Calculated properties

TASK run on trigonal Pb2SnS2Te (P-3m1, #164) (remark: doubtful) finished: CBM effective mass = 0.17 m0
r²SCAN run on rhombohedral InGa4P4Sb (R3m, #160) finished: average volume per atom = 22.9 Å3/atom
r²SCAN run on A15 Mo3Ga (Pm-3n) finished: formation enthalpy = -0.19 eV/atom; vs expt.: formation enthalpy -66.4 kJ/mol (powder, high-temperature direct synthesis calorimetry)
PBEsol run on cubic ScCo3C (Pm-3m, #221) finished: N(E) within ~0.2 eV of E_F = 0.446 states/eV per atom, G_H = 108.8 GPa, E_Hill = 282.7 GPa, stiffness matrix element C11 = 433.7 GPa, stiffness matrix element C12 = 136.0 GPa, stiffness matrix element C44 = 87.97 GPa
rVV10 run on ZrSn2Se6 (C2/m) finished: B_0 = 34 GPa
r²SCAN run on hexagonal RuPd5 (P-62m, #189), uniaxial strain ∥ [11-20]: +3% (remark: without LO-TO splitting) finished: highest phonon wavenumber at q = 0 (without LO–TO splitting) = 219 cm^-1
GFN1-xTB (tight binding) run on anti-CdI2-type Ti2O (P-3m1), +1.5% shear strain between [11-20] and [1-100] (remark: without LO-TO splitting) finished: highest phonon wavenumber at q = 0 (without LO–TO splitting) = 345 cm^-1
r²SCAN+D3(BJ)-ATM run on LiNbO3-type zinc tin trioxide, uniaxial strain ∥ [0001]: +2.25% finished: average volume per atom = 11.3 Å3/atom
MS-PBEl run on orthorhombic Sn4S3Se (Pmmm, #47) finished: formation enthalpy = -0.30 eV/atom
SevenNet-l3i5 (machine-learned potential) run on rhombohedral Ba2Cd3Ag (R-3m, #166) (remark: without LO-TO splitting) finished: highest phonon wavenumber at q = 0 (without LO–TO splitting) = 117 cm^-1
rSCAN run on tetragonal Cd3SnS4 (P4/mmm, #123) finished: average volume per atom = 21.3 Å3/atom
GFN1-xTB (tight binding) run on tetragonal Nb2S (P4/nmm, #129) (remark: doubtful: it relaxed to a cell whose proportions differ from the given one's by over 8%; without LO-TO splitting) finished: highest phonon wavenumber at q = 0 (without LO–TO splitting) = 242 cm^-1
vdW-DF3-opt1 run on HfZrN2 (P63/mmc) finished: formation enthalpy = -2.07 eV/atom
PBEsol run on tetragonal WRu2Ni (P4/mmm, #123) finished: N(E) within ~0.2 eV of E_F = 0.595 states/eV per atom, ⟨v_F⟩ = 4.557 10⁵ m/s, G_H = 167.0 GPa, E_Hill = 426.3 GPa, stiffness matrix element C11 = 490.5 GPa, stiffness matrix element C12 = 193.5 GPa
r²SCAN run on orthorhombic V3C4 (Immm, #71), keeping the V3B4 lattice finished: lowest Γ-point phonon frequency excluding acoustic modes (imaginary reported as negative) = 92.86 cm^-1
rev-vdW-DF2 run on monoclinic Mg2Zn2CdO5 (Cm, #8) finished: enthalpy of mixing ΔH_mix from the Imm2 end members Mg2Zn3O5 and Mg2Cd3O5 = 3.708 meV atom⁻¹
r²SCAN run on CrB3 (R-3m) finished: formation enthalpy = -0.20 eV/atom
PBEsol run on GaVO4 (I41/a) (remark: doubtful: two programs disagree under PBEsol) finished: direction-averaged hole mass m_h (harmonic mean) = 5.072 m0
vdW-DF-C09 run on monoclinic VAu4 (C2/m, #12) finished: net spin moment = 0.00 μ_B/atom; vs expt.: VAu4 (I4/m): saturation moment per atom 0.2 μB (0 K, approximate value, ordered alloy)
HSE06+D3 run on AlPGeS (P3m1) finished: D_calc = 3.035 g/cm³, nearest-neighbor distance averaged over all atoms = 2.318 angstrom, unit-cell parameter a = 3.599 angstrom, lattice parameter c = 7.931 angstrom, average Ge-site bond length (4 nearest neighbors) = 2.367 angstrom
r²SCAN run on rhombohedral MnWF6 (R-3, #148) finished: lowest Γ-point phonon frequency excluding acoustic modes (imaginary reported as negative) = -113.6 cm^-1
LDA run on rhombohedral Li4NI (R-3m, #166) finished: average volume per atom = 14.8 Å3/atom
PBEsol run on hexagonal Ba3Ca3Sr2Ta4O18 (P-6, #174) finished: average volume per atom = 15.4 Å3/atom
HSE06 run on Pd2Ni3Sn2 (R-3m) finished: average volume per atom = 14.5 Å3/atom
HSE06 run on monoclinic InAg2Bi (Pm, #6), under 8 GPa finished: N(E) within ~0.2 eV of E_F = 0.270 states/eV per atom, ⟨v_F⟩ = 10.04 10⁵ m/s
mTASK run on CuAu-ordered GaAlN2 finished: calculated E_g = 4.07 eV
HSE06 run on orthorhombic MoNAs (Cmc2_1, #36) finished: N(E) within ~0.2 eV of E_F = 0.064 states/eV per atom
PBEsol run on orthorhombic Ga3AlP2Sb2 (Cmm2, #35), uniaxial strain ∥ [001]: +4.5% finished: lowest Γ-point phonon frequency excluding acoustic modes (imaginary reported as negative) = 61.11 cm^-1
HSE06 run on cubic Na3AgBr3I (Pm-3m, #221) finished: D_calc = 4.033 g/cm³, nearest-neighbor distance averaged over all atoms = 3.035 angstrom, unit-cell parameter a = 6.071 angstrom, average distance d_avg from Na to the 6 nearest atoms = 3.035 angstrom, average distance d_avg from Ag to the 6 nearest atoms = 3.035 angstrom
MACE-MPA-0 (machine-learned potential) run on monoclinic Sc2Co2RuIr (C2/m, #12) finished: average volume per atom = 15.2 Å3/atom
SG4 run on trigonal CuIn2SnBi (P3m1, #156) finished: formation enthalpy = 0.07 eV/atom
PBEsol run on trigonal YSc2S3 (P-3m1, #164) finished: unit-cell parameter a = 3.712 angstrom, lattice parameter c = 9.116 angstrom, D_calc = 4.199 g/cm³, nearest-neighbor distance averaged over all atoms = 2.605 angstrom